Computed values

wurtzite CdO
functional: r2SCAN meta-GGA
shear modulus (VRH average): 15.68 GPa
polycrystalline Young's modulus (Hill): 44.73 GPa
elastic stiffness coefficient c11: 142.2 GPa
elastic stiffness coefficient c12: 110.1 GPa
elastic stiffness coefficient c13: 93.79 GPa

Co₃Pt₂Ni₃ [P4mm, #99]
functional: MACE-MPA-0 (machine-learned potential)
remark: without LO-TO splitting
ω_max(Γ): 221 cm⁻¹

rock-salt GaN
functional: DFT (PBE)
shear modulus (VRH average): 140.3 GPa
polycrystalline Young's modulus (Hill): 344.5 GPa
E − EWZ: 479.3 meV/atom
Poisson's ratio (Hill): 0.228
isotropic aggregate VP: 7.465 km s⁻¹
expt.: GaN (P63mc): shear modulus = 120 GPa (isotropic average), Poisson's ratio = 0.23 (biaxial strain, survey of literature data, x-ray lattice strain), longitudinal speed of sound = 7.8 km/s (from the single-crystal elastic constants); GaN (wurtzite, P63mc): Young's modulus = 287 GPa

ordered Hf₀.₅Zr₀.₅Si₀.₅Ge₀.₅O₄ [I4̄m2, #119]
functional: DFT (PBE)
average volume per atom: 11.6 A^3/atom

TiS₂, ultrathin sheet, on the lattice of TiSe2
functional: DFT (PBEsol)
calculated minimum vertical band gap: 0.445 eV

ZrTe₂ [P3̄m1, #164], at 2 GPa
functional: r2SCAN+rVV10
average volume per atom: 29.2 A^3/atom

CuZnO2 [P-4m2]
functional: DFT (PBE)
remark: without LO-TO splitting
ω_max(Γ): 507 cm⁻¹

wurtzite SiC, started as wurtzite
functional: DFT-LDA
remark: doubtful: it includes the strain energy of another functional's geometry
E_form: -0.29 eV atom⁻¹
expt.: SiC (phase not stated): formation enthalpy = -65.3 kJ/mol (298 K)

gamma-HFeO₂ [Cmcm, #63]
functional: r2SCAN meta-GGA
remark: not the ground state; doubtful: the cell's symmetry or starting geometry may have kept it from a lower structure
b: 11.78 angstrom
ρ_calc: 4.211 g/cm³
mean nearest-neighbor separation: 1.599 angstrom
expt.: a = 3.06, b = 12.51, c = 3.87 Å (diffraction, on the paper's own axes), density = 4.1 g/cm³ (lepidocrocite (gamma), mineral specific gravity)

Cd₂TiGeO₆ [R3, #146]
functional: DFT (PBE)
average volume per atom: 12.1 A^3/atom

SrHfTe₆, ultrathin sheet, +1% biaxial strain in its plane
functional: revPBE
density of states within about 0.2 eV of the Fermi energy: 0.386 states/eV per atom

Cu₂GaAl₂ [P3m1, #156]
functional: MACE-MPA-0 (machine-learned potential)
remark: without LO-TO splitting
ω_max(Γ): 306 cm⁻¹

HgMg3S3Te [Cm]
functional: DFT (PBEsol)
ρ_calc: 4.062 g/cm³
mean nearest-neighbor separation: 2.512 angstrom
lattice parameter along the a axis: 15.28 angstrom
b: 4.210 angstrom
unit cell dimension c: 7.140 angstrom
β angle of the conventional unit cell: 117.7 degrees

ZnSnO₂ [P4mm, #99]
functional: DFT-LDA
lowest zone-center optical phonon frequency (negative if imaginary): 155.9 cm⁻¹

zinc-blende GaAs [F4̄3m, #216], +1.5% biaxial strain in the (001) plane, other dimensions held
functional: PET-OMat-S (machine-learned potential)
strain energy: 4.360 meV/atom
average in-plane stress (tensile positive): 1.899 GPa

ordered W₀.₅Mo₀.₅ [P2/m, #10], +2% biaxial strain in the (001) plane
functional: EAM (force field)
strain energy: 19.33 meV/atom
average in-plane stress (tensile positive): 9.564 GPa